rock-salt KCl (Fm-3m), (001) surface, 12.5 Å film by PBEsol => calculated band gap 5.04 eV; vs measured: bulk KCl (rocksalt, Fm-3m): band gap = 8.4 eV
wurtzite ZnTe (P63mc) by HSE06@PBE => calculated band gap 1.94 eV; vs measured: ZnTe (P63mc): band gap = 2.3 eV (nanostructure, micro-photoluminescence of single nanowires at room temperature)